Computed values

* (010) In5GaAs6 surface (Cm), 13.0 Å film: r²SCAN ionisation energy 5.07 eV
* (11-20) WZ aluminium arsenide surface, 6.0 Å film: PBE0@PBE ionisation energy 6.22 eV; vs measured: AlAs (F-43m): ionisation energy 6 eV
* stannic fluoride (I4/mmm), 2D slab, 4 layers: PBE+D3(BJ) ionisation energy 10.64 eV
* GaSe (P-6m2), sheet, 4 layers: HSE06@PBE ionisation energy 5.53 eV; vs measured: GaSe (P-6m2): ionisation energy 5.4 eV (ultraviolet photoemission in ultrahigh vacuum)